{"compound": "Nb9O21(PO4)", "space_group": "C2", "method": "r2SCAN, of the electrons alone, at long wavelengths", "n": 2.222, "Δn": 0.004}
{"compound": "NaNbO3", "space_group": "R3m", "method": "r2SCAN, of the electrons alone", "n": 2.188, "Δn": 0.086}
{"compound": "zircon-type LuAsO4", "method": "r2SCAN, of the electrons alone, at long wavelengths", "n": 1.850, "Δn": 0.120}
{"compound": "YTiO3F", "space_group": "C2/m", "method": "r2SCAN, of the electrons alone, at long wavelengths", "n": 1.944, "Δn": 0.200}
{"compound": "KHoTi2O6", "space_group": "C2/m", "method": "r2SCAN, of the electrons alone, at long wavelengths", "n": 2.372, "Δn": 0.055}
{"compound": "ZnIn2Te4", "space_group": "I-4", "method": "PBEsol, of the electrons alone", "n": 3.289, "Δn": 0.074}
{"compound": "RbUO3Cl", "space_group": "P21/m", "method": "r2SCAN, of the electrons alone, at long wavelengths", "n": 1.822, "Δn": 0.349}
{"compound": "Na2HfF6", "space_group": "P21/c", "method": "r2SCAN, of the electrons alone, at long wavelengths", "n": 1.428, "Δn": 0.015}
{"compound": "NaMgP", "space_group": "P4/nmm", "method": "r2SCAN, of the electrons alone", "n": 2.434, "Δn": 0.216}
{"compound": "CuBe2GaS4", "space_group": "I-42m", "method": "r2SCAN, of the electrons alone", "n": 2.448, "Δn": 0.021}
{"compound": "LiInO2", "space_group": "I41/amd", "method": "r2SCAN, of the electrons alone", "n": 1.991, "Δn": 0.003}
{"compound": "K2Ca(CO3)2", "space_group": "R-3m", "method": "r2SCAN, of the electrons alone, at long wavelengths", "n": 1.571, "Δn": 0.157, "experiment": "refractive index 1.453 (at 589 nm, along c)"}
{"compound": "NaBiSn2Te4", "space_group": "C2/m", "method": "r2SCAN, of the electrons alone, at long wavelengths", "n": 4.921, "Δn": 0.830}
{"compound": "Ba3(PO4)2", "space_group": "R-3m", "method": "r2SCAN, of the electrons alone, at long wavelengths", "n": 1.764, "Δn": 0.006, "experiment": "refractive index 1.514 (at 589 nm, least principal value)"}
{"compound": "Na3BO3", "space_group": "P2_1/c", "method": "r2SCAN, of the electrons alone, at long wavelengths", "n": 1.529, "Δn": 0.041}
{"compound": "Pb3MgNb2O9", "space_group": "C2/m", "method": "r2SCAN, of the electrons alone, at long wavelengths", "n": 2.500, "Δn": 0.108, "experiment": "Pb3MgNb2O9 (Pm-3m): refractive index 2.56 (single crystal, at 630 nm, 298 K, zero electric field)"}
{"compound": "Ca2PtTiO6", "space_group": "P2_1/c", "method": "r2SCAN, of the electrons alone, at long wavelengths", "n": 2.671, "Δn": 0.167}
{"compound": "B2O3", "space_group": "R3", "method": "r2SCAN, of the electrons alone, at long wavelengths", "n": 1.472, "Δn": 0.105, "experiment": "B2O3 (amorphous): refractive index 1.4637 (at 589 nm, fused glass); B2O3 (hexagonal, P3121): size of the birefringence 0.033"}
{"compound": "Rb7CaLu6F27", "space_group": "Imm2", "method": "r2SCAN, of the electrons alone, at long wavelengths", "n": 1.404, "Δn": 0.010}
{"compound": "Cs2AgCl", "space_group": "P4/mmm", "method": "r2SCAN, of the electrons alone", "n": 2.184, "Δn": 0.341}
{"compound": "Li4Ba3SrF12", "space_group": "Im-3m", "method": "r2SCAN, of the electrons alone, at long wavelengths", "n": 1.570, "Δn": 0.000}
{"compound": "Ba2OTe", "space_group": "P4/nmm", "method": "r2SCAN, of the electrons alone, at long wavelengths", "n": 2.200, "Δn": 0.074}
{"compound": "Na2HgO2", "space_group": "I4/mmm", "method": "r2SCAN, of the electrons alone, at long wavelengths", "n": 1.859, "Δn": 0.192}
{"compound": "NaW2O6F", "space_group": "Cc", "method": "r2SCAN, of the electrons alone, at long wavelengths", "n": 2.169, "Δn": 0.077}